Relaxed structures from a DFT study of P on Mg's site in MgAl2O4 (Fd-3m)

They can include metastable forms and reference structures, such as a clean host or a free molecule. Learned potentials proposed many of the starting structures, and made any amorphous part.

A periodic cell (Al52Mg25O104P, charge -1), relaxed in r2SCAN:
182
Lattice="12.1271 4.0424 0 4.0424 0 12.1271 0 -12.1271 4.0424" pbc="T T T"
Mg 9.086 1.006 0.996
O 1.903 -2.232 1.902
O 9.968 -2.114 1.887
O 4.244 0.115 1.9
O 12.213 0.067 1.9
Al 2.014 -4.08 2.013
Al 8.074 -2.02 2.011
Al 6.09 0.006 2.014
Al 12.112 1.962 2.04
O 3.93 -4.173 2.119
O 6.178 -1.905 2.119
O 7.978 -0.107 2.129
O 10.19 2.099 2.144
Mg 2.898 -0.883 2.899
Mg 7.07 -5.043 3.023
Mg 11.095 -1.036 3.034
O 11.895 -5.835 3.812
O 6.171 -8.194 3.923
O 3.932 -5.95 3.93
O 2.122 -4.172 3.927
O 10.152 -4.093 3.9
O 7.956 -1.906 3.927
O 6.18 -0.1 3.931
Al 8.083 -8.078 4.032
Al 2.018 -6.072 4.041
Al 10.111 -6.042 4.017
Al 12.103 -4.052 4.019
Al 4.022 -4.02 4.02
Al 6.029 -2.003 4.02
Al 8.078 -0.008 4.046
Al 10.094 2.008 4.049
O 12.002 2.092 3.966
O 9.972 -7.975 4.149
O 8.178 -6.17 4.143
O 5.934 -3.917 4.134
O 4.107 -2.095 4.111
O 4.165 -10.225 4.156
O 1.913 -7.959 4.156
O 12.235 -2.128 4.153
O 1.902 0.114 4.249
O 9.985 0.096 4.16
O 8.186 1.902 4.163
Mg 5.055 -7.069 5.041
Mg 9.074 -3.013 5.053
Mg 5.057 0.994 5.066
Mg 13.154 0.997 5.059
P 1.356 -11.468 5.4
O 5.987 -10.199 5.944
O 9.97 -6.175 5.949
O 4.137 -3.917 5.933
O 5.933 -2.122 5.933
O 8.176 -7.974 5.95
O 1.915 -6.163 5.959
Al 8.079 -6.058 6.047
Al 6.049 -4.033 6.046
O 12.239 -3.915 5.955
Al 4.02 -2.005 6.034
O 8.188 0.102 5.959
O 9.985 1.9 5.964
Al 4.093 -10.097 6.082
Al 2.02 -8.065 6.064
Al 10.078 -8.086 6.06
Al 12.126 -2.025 6.057
Al 10.103 -0.005 6.066
Al 8.077 2.016 6.068
O 3.961 -8.175 6.187
O 6.164 -5.944 6.162
O 7.958 -4.145 6.16
O 2.119 -1.913 6.188
O 10.213 -1.909 6.17
O 3.927 -0.104 6.189
O 12.018 -0.112 6.176
O 2.214 -9.913 6.259
O 11.927 -8.282 6.257
Mg 11.147 -5.09 7.031
Mg 7.081 -9.091 7.087
Mg 3.036 -5.044 7.069
Mg 7.066 -1.024 7.066
O 3.967 -9.986 8.009
O 2.145 -8.176 8.003
O 10.188 -8.215 8.001
O 7.965 -5.952 7.962
O 6.166 -4.148 7.958
O 3.93 -1.913 7.965
O 12.018 -1.909 7.973
O 10.218 -0.113 7.973
Al 2.041 -10.098 8.14
Al 4.048 -8.077 8.09
Al 12.113 -8.11 8.137
Al 6.062 -6.056 8.075
Al 8.088 -4.048 8.063
Al 10.111 -2.034 8.07
Al 4.041 0.001 8.089
Al 12.129 0 8.08
Al 14.154 2.023 8.091
O 5.96 -7.965 8.198
O 4.156 -6.162 8.192
O 12.241 -6.185 8.207
O 10.006 -3.951 8.167
O 8.2 -2.143 8.173
O 5.958 0.105 8.18
O 14.041 0.114 8.193
O 12.238 1.911 8.197
Mg 9.08 -7.072 9.091
Mg 5.045 -3.035 9.08
Mg 13.129 -3.029 9.097
Mg 9.098 1.013 9.085
O 4.155 -7.964 10
O 12.213 -7.972 10.032
O 5.955 -6.168 9.989
O 14.027 -6.156 10.034
O 8.198 -3.947 9.97
O 10.001 -2.147 9.972
O 4.156 0.105 9.976
O 12.24 0.116 9.988
O 14.049 1.923 10.003
Al 6.063 -8.082 10.104
Al 14.139 -8.082 10.138
Al 4.038 -6.057 10.098
Al 12.114 -6.062 10.11
Al 10.102 -4.053 10.085
Al 8.091 -2.034 10.086
Al 6.064 -0.002 10.08
Al 14.149 0.01 10.101
Al 12.133 2.028 10.103
O 6.172 -9.995 10.217
O 7.972 -8.195 10.217
O 10.201 -5.957 10.21
O 12.003 -4.153 10.207
O 3.928 -4.15 10.205
O 6.189 -1.945 10.188
O 14.251 -1.901 10.202
O 8.005 -0.131 10.189
O 10.217 2.131 10.206
Mg 3.034 -9.078 11.135
Mg 11.1 -9.108 11.128
Mg 7.088 -5.062 11.101
Mg 11.115 -1.016 11.086
Mg 15.187 3.067 11.145
O 6.259 -0.2 11.927
O 7.972 -9.996 12.015
O 6.172 -8.191 12.01
O 14.252 -8.198 12.026
O 3.919 -5.952 11.997
O 11.993 -5.95 12.011
O 10.199 -4.157 12.004
O 8.01 -1.952 11.997
O 14.25 -0.107 12.003
O 12.018 2.136 12.006
Al 6.055 -10.105 12.129
Al 8.076 -8.091 12.133
Al 10.095 -6.065 12.124
Al 4.033 -4.051 12.116
Al 12.11 -4.035 12.116
Al 6.085 -2.079 12.112
Al 14.132 -2.016 12.113
Al 8.137 -0.025 12.112
Al 10.113 2.025 12.117
O 4.152 -10.216 12.23
O 9.984 -7.979 12.24
O 8.188 -6.183 12.238
O 5.945 -3.973 12.214
O 14.011 -3.913 12.211
O 4.158 -2.148 12.242
O 12.219 -2.122 12.217
O 10.03 0.116 12.213
Mg 5.051 -7.059 13.114
Mg 13.113 -7.075 13.12
Mg 9.101 -3.043 13.152
O 5.955 -10.22 14.018
O 8.181 -7.99 14.049
O 9.99 -6.178 14.037
O 12.206 -3.917 14.014
Al 10.095 -8.09 14.147
Al 14.13 -4.032 14.131
Al 4.02 -10.086 14.156
O 12.006 -8.195 14.248
O 3.901 -8.136 14.195
Al 8.081 -6.077 14.155
O 14.196 -5.926 14.195
O 6.173 -5.968 14.253
Mg 7.036 -9.127 15.188

A periodic cell (Al52Mg25O104P, atomic moments summing to 0.7 μB), relaxed in r2SCAN:
182
Lattice="12.1271 4.0424 0 4.0424 0 12.1271 0 -12.1271 4.0424" pbc="T T T"
Mg 9.099 1.01 1.005
O 1.904 -2.193 1.903
O 9.988 -2.132 1.904
O 4.212 0.115 1.903
O 12.224 0.076 1.905
Al 2.02 -4.074 2.018
Al 8.087 -2.026 2.019
Al 6.093 0 2.019
Al 12.115 1.959 2.029
O 3.93 -4.163 2.123
O 6.18 -1.907 2.123
O 7.987 -0.11 2.132
O 10.216 2.127 2.135
Mg 7.073 -5.052 3.033
Mg 2.977 -0.958 2.978
Mg 11.107 -1.035 3.039
O 6.172 -8.195 3.932
O 3.931 -5.951 3.934
O 11.981 -5.917 3.897
O 2.122 -4.158 3.928
O 10.197 -4.136 3.926
O 7.971 -1.909 3.931
O 6.182 -0.102 3.931
O 12.02 2.128 3.935
Al 8.084 -8.077 4.036
Al 2.017 -6.065 4.04
Al 10.134 -6.063 4.043
Al 12.126 -4.072 4.042
Al 4.032 -4.032 4.03
Al 6.051 -2.012 4.03
Al 8.09 -0.003 4.044
Al 10.102 2.015 4.047
O 5.943 -3.922 4.143
O 4.129 -2.109 4.128
O 4.162 -10.225 4.159
O 1.919 -7.962 4.161
O 9.983 -7.981 4.156
O 8.193 -6.172 4.151
O 12.239 -2.135 4.157
O 1.903 0.117 4.213
O 10.001 0.107 4.154
O 8.198 1.91 4.155
Mg 5.052 -7.071 5.048
Mg 9.09 -3.029 5.052
Mg 5.056 1.003 5.057
Mg 13.145 1.007 5.056
P 1.419 -11.524 5.461
O 5.982 -10.208 5.949
O 4.145 -3.92 5.941
O 5.943 -2.125 5.94
O 8.181 -7.974 5.955
O 1.914 -6.161 5.959
O 9.981 -6.176 5.962
O 12.243 -3.918 5.962
Al 4.031 -2.011 6.05
O 8.196 0.109 5.954
O 9.999 1.911 5.957
Al 4.101 -10.096 6.072
Al 2.015 -8.05 6.06
Al 10.07 -8.077 6.057
Al 8.08 -6.057 6.054
Al 6.056 -4.036 6.055
Al 12.123 -2.018 6.061
Al 10.107 0 6.066
Al 8.085 2.021 6.065
O 2.142 -9.953 6.186
O 3.937 -8.197 6.177
O 11.97 -8.208 6.189
O 6.167 -5.947 6.168
O 7.967 -4.147 6.169
O 2.123 -1.909 6.183
O 10.212 -1.908 6.172
O 3.928 -0.103 6.181
O 12.018 -0.106 6.175
Mg 7.081 -9.092 7.085
Mg 11.134 -5.07 7.055
Mg 3.036 -5.041 7.073
Mg 7.076 -1.019 7.062
O 3.935 -10.002 7.977
O 2.134 -8.197 7.98
O 10.214 -8.2 7.979
O 7.968 -5.954 7.97
O 6.169 -4.149 7.968
O 3.934 -1.911 7.969
O 12.018 -1.909 7.977
O 10.216 -0.11 7.975
Al 2.03 -10.095 8.146
Al 4.045 -8.08 8.087
Al 12.114 -8.094 8.144
Al 6.061 -6.06 8.079
Al 8.086 -4.046 8.076
Al 10.109 -2.026 8.079
Al 4.042 0.003 8.087
Al 12.13 0 8.085
Al 14.154 2.023 8.093
O 5.952 -7.975 8.192
O 4.149 -6.172 8.19
O 12.243 -6.181 8.206
O 10.001 -3.941 8.184
O 8.196 -2.134 8.189
O 5.961 0.105 8.18
O 14.042 0.114 8.197
O 12.241 1.91 8.201
Mg 9.09 -7.072 9.093
Mg 5.05 -3.031 9.09
Mg 13.135 -3.032 9.095
Mg 9.096 1.012 9.092
O 4.15 -7.978 9.993
O 12.223 -7.972 10.027
O 5.951 -6.176 9.989
O 14.032 -6.163 10.029
O 8.193 -3.937 9.989
O 9.997 -2.136 9.99
O 4.161 0.1 9.984
O 12.244 0.114 9.995
O 14.049 1.918 10.005
Al 6.063 -8.085 10.103
Al 14.145 -8.084 10.136
Al 4.039 -6.066 10.101
Al 12.117 -6.058 10.122
Al 10.104 -4.047 10.099
Al 8.089 -2.028 10.096
Al 6.061 0.005 10.069
Al 14.152 0.004 10.105
Al 12.134 2.026 10.108
O 6.174 -9.996 10.212
O 7.974 -8.195 10.214
O 10.209 -5.956 10.215
O 3.934 -4.155 10.211
O 12.013 -4.152 10.215
O 6.179 -1.919 10.214
O 14.256 -1.91 10.21
O 7.983 -0.117 10.214
O 10.217 2.129 10.213
Mg 3.04 -9.088 11.138
Mg 11.108 -9.103 11.135
Mg 7.083 -5.07 11.105
Mg 11.128 -1.018 11.101
Mg 15.177 3.052 11.135
O 7.975 -9.997 12.013
O 6.172 -8.195 12.01
O 14.256 -8.195 12.028
O 3.927 -5.963 12.008
O 12.007 -5.952 12.022
O 10.208 -4.153 12.013
O 7.98 -1.918 12.017
O 6.191 -0.127 11.968
O 14.258 -0.113 12.013
O 12.023 2.135 12.015
Al 6.06 -10.104 12.125
Al 8.08 -8.089 12.131
Al 10.1 -6.064 12.13
Al 4.036 -4.061 12.119
Al 12.121 -4.04 12.129
Al 6.074 -2.083 12.114
Al 14.143 -2.026 12.124
Al 8.145 -0.012 12.114
Al 10.122 2.026 12.12
O 4.157 -10.219 12.241
O 9.988 -7.977 12.243
O 8.193 -6.181 12.241
O 5.95 -3.965 12.224
O 14.029 -3.929 12.232
O 4.159 -2.143 12.243
O 12.233 -2.131 12.232
O 10.028 0.112 12.225
Mg 5.052 -7.077 13.13
Mg 13.13 -7.072 13.139
Mg 9.099 -3.037 13.145
O 5.965 -10.222 14.025
O 8.186 -7.986 14.047
O 9.992 -6.177 14.041
O 12.227 -3.931 14.034
Al 14.147 -4.048 14.148
Al 4.045 -10.108 14.179
O 3.926 -8.179 14.24
Al 10.1 -8.088 14.15
Al 8.083 -6.073 14.154
O 14.242 -5.949 14.242
O 12.012 -8.194 14.256
O 6.172 -5.966 14.255
Mg 7.054 -9.113 15.179

A periodic cell (Al52Mg25O104P, charge +2, atomic moments summing to 0.7 μB), relaxed in r2SCAN:
182
Lattice="12.1271 4.0424 0 4.0424 0 12.1271 0 -12.1271 4.0424" pbc="T T T"
Mg 9.117 1.01 1.008
O 10.041 -2.189 1.95
O 1.899 -2.14 1.89
O 4.166 0.108 1.897
O 12.239 0.089 1.902
Al 2.028 -4.066 2.018
Al 8.113 -2.05 2.044
Al 6.104 -0.021 2.022
Al 12.135 1.957 1.999
O 3.927 -4.159 2.124
O 6.197 -1.926 2.129
O 8.014 -0.128 2.131
O 10.26 2.171 2.105
Mg 7.042 -5.06 3.036
Mg 3.011 -0.997 3.01
Mg 11.121 -1.009 3.035
O 6.159 -8.209 3.939
O 3.93 -5.949 3.934
O 2.126 -4.141 3.924
O 8.002 -1.926 3.941
O 6.195 -0.113 3.921
O 12.049 2.182 3.876
Al 8.054 -8.097 4.043
Al 2.037 -6.036 4.046
O 10.317 -4.254 3.998
Al 4.044 -4.032 4.035
Al 6.071 -2.025 4.042
Al 8.11 -0.005 4.038
Al 10.122 2.031 4.033
Al 10.025 -6.109 4.091
Al 12.173 -3.963 4.09
O 4.148 -2.118 4.133
O 10.026 0.129 4.143
O 8.224 1.918 4.131
O 4.155 -10.233 4.155
O 1.917 -7.959 4.162
O 9.977 -7.979 4.16
O 8.167 -6.176 4.16
O 5.949 -3.928 4.152
O 12.243 -2.11 4.163
O 1.893 0.119 4.153
O 12.346 -6.286 4.25
Mg 5.048 0.998 5.026
Mg 13.135 1.027 5.045
Mg 5.037 -7.082 5.055
Mg 9.12 -3.06 5.059
P 1.144 -11.255 5.18
O 5.976 -10.231 5.949
O 4.146 -3.925 5.944
O 5.952 -2.127 5.945
O 8.215 0.118 5.938
O 10.02 1.928 5.935
Al 4.106 -10.126 6.046
O 1.994 -10.032 6.037
O 12.049 -8.059 6.033
O 8.173 -7.975 5.956
O 1.914 -6.155 5.96
O 9.974 -6.177 5.963
O 12.24 -3.915 5.964
Al 4.04 -2.024 6.048
Al 8.101 2.024 6.045
O 3.892 -8.246 6.147
Al 10.045 -8.072 6.052
Al 2.008 -8.029 6.054
Al 8.049 -6.059 6.083
Al 6.054 -4.035 6.065
Al 12.125 -1.99 6.086
Al 10.116 0.01 6.066
Al 14.145 4.032 6.085
O 6.154 -5.954 6.176
O 7.971 -4.154 6.18
O 2.125 -1.908 6.176
O 10.22 -1.909 6.174
O 3.925 -0.11 6.159
O 12.022 -0.095 6.18
Mg 7.094 -1.016 7.044
Mg 7.075 -9.105 7.078
Mg 3.037 -5.032 7.078
Mg 11.108 -5.047 7.078
O 3.88 -10.035 7.919
O 2.106 -8.243 7.935
O 10.257 -8.171 7.933
O 7.964 -5.958 7.983
O 6.165 -4.152 7.981
O 3.935 -1.915 7.967
O 12.016 -1.91 7.985
O 10.214 -0.107 7.98
Al 2.001 -10.119 8.142
Al 4.031 -8.1 8.069
Al 12.131 -8.069 8.146
Al 6.047 -6.069 8.082
Al 8.075 -4.04 8.098
Al 10.102 -2.016 8.097
Al 4.047 -0.021 8.053
Al 12.13 0.003 8.1
Al 14.151 2.011 8.095
O 5.931 -7.994 8.171
O 4.131 -6.197 8.18
O 12.234 -6.176 8.199
O 9.991 -3.928 8.211
O 8.185 -2.121 8.213
O 5.963 0.1 8.164
O 14.041 0.105 8.207
O 12.244 1.908 8.21
Mg 9.106 -7.074 9.092
Mg 5.047 -3.031 9.104
Mg 13.139 -3.046 9.091
Mg 9.09 1.007 9.103
O 4.139 -8.005 9.968
O 12.231 -7.975 10.016
O 5.939 -6.196 9.983
O 14.031 -6.18 10.011
O 8.183 -3.923 10.018
O 9.986 -2.125 10.022
Al 6.058 0.004 10.039
O 4.165 0.097 9.974
O 12.246 0.1 10.011
O 14.05 1.904 10.011
Al 6.062 -8.098 10.087
Al 4.035 -6.09 10.1
Al 12.118 -6.061 10.138
Al 10.106 -4.04 10.126
Al 8.08 -2.02 10.116
Al 14.151 -0.017 10.115
Al 12.137 2.013 10.111
O 6.179 -10.006 10.182
O 7.977 -8.198 10.2
O 10.218 -5.953 10.228
O 3.936 -4.176 10.22
O 12.029 -4.158 10.236
O 14.259 -1.943 10.229
O 10.22 2.121 10.221
O 6.153 -1.879 10.253
O 7.939 -0.095 10.257
Mg 3.037 -9.106 11.108
Mg 11.118 -9.102 11.143
Mg 7.069 -5.088 11.105
Mg 11.157 -1.041 11.134
Mg 15.162 3.037 11.118
O 7.982 -10.006 12
O 6.167 -8.213 12.001
O 14.265 -8.195 12.028
O 3.942 -5.998 12.026
O 12.026 -5.966 12.046
O 10.223 -4.156 12.039
O 7.925 -1.87 12.045
O 14.269 -0.141 12.034
O 6.038 0.018 12.043
O 12.026 2.127 12.025
Al 6.084 -10.115 12.083
Al 8.085 -8.092 12.12
Al 10.1 -6.072 12.141
Al 4.041 -4.085 12.118
Al 6.048 -2.092 12.126
Al 14.169 -2.057 12.144
Al 8.152 0.003 12.133
Al 10.128 2.012 12.118
O 4.163 -10.227 12.212
O 9.992 -7.981 12.242
O 8.189 -6.185 12.238
Al 12.14 -4.067 12.156
O 5.951 -3.961 12.23
O 4.155 -2.142 12.235
O 10.025 0.095 12.236
O 14.075 -3.984 12.287
O 12.27 -2.169 12.27
Mg 9.086 -3.026 13.14
Mg 5.061 -7.118 13.159
Mg 13.159 -7.081 13.172
O 5.966 -10.229 14.012
O 8.183 -7.99 14.038
O 9.986 -6.187 14.045
Al 4.095 -10.159 14.071
Al 10.097 -8.095 14.147
Al 8.083 -6.076 14.147
O 12.282 -3.979 14.083
Al 14.183 -4.085 14.184
O 12.016 -8.197 14.271
O 6.166 -5.967 14.265
O 3.999 -8.302 14.36
O 14.361 -6.022 14.36
Mg 7.067 -9.104 15.162

A periodic cell (Al24Mg11O48P, charge +1), relaxed in r2SCAN with forces of up to 0.20 eV/Å left:
84
Lattice="-8.0847 -4.0424 4.0424 -4.0424 4.0424 8.0847 -4.0424 8.0847 -4.0424" pbc="T T T"
Al -4.006 5.917 -2.079
O -5.865 6.218 -1.984
O -4.106 6.211 -0.229
O -5.938 7.953 -0.156
Al -8.057 3.984 -0.072
Al -6.039 6.058 -0.061
Al -2.096 2.025 0.047
O -3.965 1.896 0.112
O -6.144 4.163 0.067
O -7.959 5.939 0.066
Mg -7.056 0.946 1.037
Mg -7.109 9.048 0.957
P -11.222 5.171 1.098
O -3.966 0.091 1.92
O -10.204 1.85 1.874
O -2.214 1.933 1.944
O -7.966 4.158 1.856
O -6.129 5.955 1.854
Al -2.082 0.036 2.015
Al -4.086 2.017 2.026
Al -6.053 4.034 1.988
Al -7.984 6.031 1.951
O -5.976 2.133 2.123
O -4.162 3.933 2.104
O -12.24 4.298 2.108
O -10.357 6.19 2.123
O -8.259 7.891 2.064
O -8.166 -0.202 2.192
Mg -5.099 -1.038 3.042
Mg -9.11 3.045 2.964
Mg -5.022 7.062 2.993
O -8.239 6.122 3.824
O -10.003 -0.127 3.929
O -4.187 2.127 3.928
O -5.96 3.952 3.905
O -9.98 7.954 3.898
Al -6.084 2.047 4.035
Al -4.042 4.022 4.018
Al -8.083 8.032 3.991
Al -8.111 0.069 4.084
O -7.992 1.947 4.134
Al -12.122 4.068 4.058
O -10.223 4.154 4.102
Al -10.141 6.054 4.07
O -6.172 8.109 4.14
O -7.955 9.941 4.123
O -6.211 0.116 4.163
O -12.027 5.955 4.171
O -8.218 -1.898 4.307
Mg -11.127 1.029 5.029
Mg -7.08 5.061 5.037
Mg -11.083 9.106 5.019
O -11.989 4.106 5.92
O -3.922 4.144 5.944
O -10.19 5.913 5.93
O -7.963 8.1 5.922
O -8.011 0.187 5.978
O -6.171 1.945 5.952
Al -10.098 4.023 6.047
Al -12.113 6.027 6.047
Al -14.105 8.014 6.024
Al -6.114 0.066 6.058
Al -8.092 2.061 6.063
O -14.013 6.048 6.09
O -12.15 7.928 6.093
Al -6.041 8.029 6.057
O -9.995 2.13 6.154
O -8.191 3.946 6.167
O -5.893 6.114 6.231
Mg -9.098 -1.015 7.069
Mg -5.03 3.05 7.093
Mg -9.12 7.029 7.065
O -13.865 7.761 7.789
O -12.155 6.057 7.934
O -8.184 2.139 7.973
O -9.997 3.905 7.967
Al -14.096 5.996 8.015
Al -10.085 2.001 8.066
Al -8.106 4.033 8.086
O -10.22 0.098 8.177
O -12.012 1.895 8.157
O -6.177 4.169 8.214
O -10.228 1.879 9.989
Al -12.105 1.975 10.001

A periodic cell (Al24Mg11O48P, charge +1), relaxed in r2SCAN with forces of up to 0.28 eV/Å left:
84
Lattice="-8.0847 -4.0424 4.0424 -4.0424 4.0424 8.0847 -4.0424 8.0847 -4.0424" pbc="T T T"
Al -3.992 6.014 -2.092
O -5.869 6.279 -1.986
O -4.1 6.281 -0.226
O -5.873 8.042 -0.219
Al -2.121 2.037 -0.013
O -9.988 3.817 -0.042
Al -8.031 4.035 -0.01
Al -6.028 6.103 -0.047
O -3.991 1.9 0.118
O -6.134 4.195 0.075
O -7.937 5.971 0.088
P -10.897 5.188 0.889
Mg -7.087 0.991 1.03
Mg -7.073 9.094 0.978
O -11.837 4.253 1.811
O -4.015 0.093 1.928
O -10.204 1.878 1.89
O -2.201 1.906 1.908
O -7.954 4.171 1.891
O -6.134 5.989 1.865
Al -2.168 0.044 1.974
Al -4.099 2.031 2.026
Al -6.05 4.056 2.011
Al -8.029 6.069 2.009
O -8.22 -0.129 2.136
O -5.987 2.147 2.128
O -4.17 3.947 2.119
O -8.219 7.952 2.092
O -10.026 6.094 2.216
Mg -9.107 3.043 3.012
Mg -5.04 7.066 3.042
Mg -5.145 -1.058 3.072
O -8.389 -1.89 3.938
O -10.069 -0.084 3.915
O -4.183 2.13 3.929
O -5.972 3.941 3.921
O -8.187 6.172 3.912
O -10.002 7.973 3.918
Al -8.144 0.015 4.046
Al -6.097 2.031 4.044
Al -4.063 4.035 4.043
Al -8.09 8.069 4.016
Al -12.08 4.101 4.089
Al -10.096 6.067 4.098
O -6.18 8.171 4.133
O -7.968 9.972 4.124
O -6.22 0.122 4.166
O -8.007 1.92 4.155
O -10.209 4.162 4.173
O -12.012 5.968 4.168
Mg -11.151 1.048 5.032
Mg -7.102 5.029 5.048
Mg -11.112 9.115 5.052
O -7.992 8.184 5.928
O -8 0.106 5.957
O -6.2 1.927 5.964
O -3.954 4.135 5.968
O -12.024 4.153 5.961
O -10.22 5.956 5.965
Al -6.094 0.044 6.06
Al -8.116 2.019 6.069
Al -10.116 4.031 6.084
Al -12.127 6.071 6.075
Al -6.078 8.059 6.057
O -10.025 2.126 6.179
O -8.224 3.927 6.182
O -14.035 6.164 6.166
O -6.014 6.171 6.153
O -12.25 7.992 6.187
Mg -9.119 -1.034 7.054
Mg -5.079 3.044 7.098
Mg -9.096 7.07 7.065
O -8.224 2.121 7.982
O -10.034 3.914 7.981
O -12.211 6.163 7.969
Al -10.134 2 8.089
Al -8.144 4.027 8.084
Al -14.128 5.995 8.07
O -10.237 0.084 8.188
O -12.041 1.893 8.204
O -6.24 4.154 8.199
O -10.258 1.88 9.997
Al -10.129 -0.019 10.075
Al -12.176 2.002 10.109

A periodic cell (Al24Mg11O48P, charge +1), relaxed in r2SCAN:
84
Lattice="-8.0847 -4.0424 4.0424 -4.0424 4.0424 8.0847 -4.0424 8.0847 -4.0424" pbc="T T T"
Al -4.034 5.957 -2.048
O -5.889 6.222 -1.947
O -4.102 6.233 -0.168
O -5.885 8.011 -0.155
Al -1.98 2.015 -0.001
O -10.164 4.095 0.026
Al -7.973 4.062 0.013
Al -6.017 6.092 -0.029
O -3.916 1.891 0.132
O -6.105 4.185 0.077
O -7.931 5.962 0.1
Mg -7.082 1.025 1.031
Mg -7.075 9.099 1.008
P -10.538 4.474 1.588
O -3.934 0.093 1.936
O -10.238 1.805 1.889
O -2.133 1.908 1.917
O -7.864 4.165 1.898
O -6.11 5.991 1.878
Al -2.052 0.04 1.982
Al -4.03 2.017 2.025
Al -5.993 4.049 2.017
O -12.101 4.094 1.962
O -10.173 6.04 1.953
Al -7.981 6.053 1.995
O -8.219 -0.108 2.091
O -5.933 2.148 2.113
O -4.123 3.942 2.125
O -8.256 7.912 2.08
Mg -9.122 3.049 3.004
Mg -5.086 -1.021 3.053
Mg -5.017 7.039 3.075
O -8.222 -1.883 3.905
O -10.036 -0.108 3.907
O -4.149 2.131 3.933
O -5.937 3.95 3.917
O -8.261 6.126 3.865
O -10.047 7.912 3.871
Al -8.107 -0.026 4.019
Al -6.076 2.041 4.024
Al -4.027 4.039 4.043
Al -8.123 8.044 4.003
O -6.19 0.138 4.134
O -7.99 1.933 4.136
Al -10.131 6.053 4.145
O -6.221 8.134 4.105
O -7.993 9.955 4.134
Al -12.113 4.062 4.153
O -12.027 5.963 4.196
O -10.228 4.164 4.262
Mg -11.096 1.025 5.044
Mg -7.094 5.029 5.033
Mg -11.119 9.099 5.051
O -7.992 0.138 5.936
O -6.178 1.934 5.948
O -3.928 4.146 5.944
O -8.021 8.134 5.906
Al -6.12 0.05 6.007
O -12.049 4.185 6.021
O -10.249 5.991 6.016
Al -8.102 2.041 6.051
Al -10.109 4.049 6.133
Al -12.155 6.092 6.11
O -5.983 6.149 6.143
Al -6.073 8.015 6.054
O -10.014 2.147 6.193
O -8.209 3.95 6.189
O -14.074 6.222 6.238
O -12.281 8.011 6.242
Mg -9.073 -1.021 7.04
Mg -5.046 3.062 7.08
Mg -9.051 7.039 7.109
O -8.194 2.132 7.977
O -10.002 3.942 8.003
O -12.294 6.233 8.025
Al -10.102 2.017 8.096
Al -8.084 4.039 8.099
Al -14.174 5.957 8.092
O -10.19 0.093 8.193
O -11.995 1.891 8.211
O -6.182 4.146 8.199
O -10.21 1.908 9.994
Al -10.144 0.04 10.075
Al -12.128 2.015 10.146

A periodic cell (Al24Mg11O48P, charge +3), relaxed in HSE06:
84
Lattice="-8.0847 -4.0424 4.0424 -4.0424 4.0424 8.0847 -4.0424 8.0847 -4.0424" pbc="T T T"
Al -4.011 5.934 -2.043
O -5.87 6.222 -1.961
O -4.09 6.241 -0.191
O -5.878 8.011 -0.182
Al -2.105 1.978 0.029
Al -7.989 4.078 0.015
Al -6.015 6.089 -0.036
O -3.95 1.893 0.123
O -10.208 4.139 0.121
O -6.132 4.187 0.082
O -7.939 5.974 0.086
Mg -7.096 1.009 1.036
P -11.111 5.047 1.011
Mg -7.072 9.094 0.998
O -3.963 0.101 1.916
O -10.206 1.847 1.917
O -2.135 1.889 1.904
O -12.003 4.142 1.915
O -7.955 4.183 1.884
O -10.214 5.958 1.907
O -6.126 5.978 1.865
Al -2.117 0.012 1.995
Al -4.065 2.021 2.026
Al -6.025 4.05 2.009
Al -7.983 6.053 1.978
O -5.964 2.151 2.121
O -4.136 3.932 2.101
O -8.255 7.911 2.087
O -8.157 -0.195 2.199
Mg -5.085 -1.009 3.033
Mg -9.108 3.073 3.014
Mg -5.021 7.042 3.028
O -4.154 2.134 3.924
O -5.94 3.967 3.908
O -8.267 6.125 3.856
O -10.036 7.911 3.867
O -9.924 -0.196 3.966
Al -6.061 2.07 4.027
Al -4.034 4.033 4.005
Al -8.103 8.021 4.019
O -7.972 -2.146 4.15
Al -8.063 0.112 4.059
O -7.981 1.963 4.141
Al -12.108 4.078 4.134
Al -10.144 6.053 4.142
O -6.186 0.139 4.156
O -10.238 4.183 4.168
O -12.036 5.974 4.183
O -6.175 8.108 4.163
O -7.969 9.933 4.154
Mg -11.087 1.009 5.026
Mg -7.072 5.053 5.05
Mg -11.125 9.094 5.051
O -7.966 0.138 5.936
O -6.177 1.961 5.946
O -3.914 4.144 5.942
O -7.96 8.108 5.947
Al -6.087 0.116 6.035
O -12.04 4.187 5.991
O -10.258 5.978 5.998
Al -8.095 2.07 6.062
Al -10.114 4.05 6.098
Al -12.159 6.088 6.108
Al -6.035 8.009 6.087
O -10.001 2.151 6.158
O -8.214 3.967 6.183
O -5.878 6.106 6.245
O -12.304 8.011 6.245
O -14.083 6.221 6.252
Mg -9.089 -1.009 7.037
Mg -5.038 3.041 7.085
Mg -9.095 7.043 7.102
O -8.198 2.134 7.969
O -10.021 3.932 7.987
O -12.313 6.241 8.032
Al -10.097 2.021 8.057
Al -8.117 4.033 8.088
Al -14.166 5.936 8.112
O -10.206 0.101 8.16
O -12 1.893 8.173
O -6.18 4.144 8.208
Al -10.127 0.011 10.005
O -10.218 1.888 9.988
Al -12.093 1.978 10.018
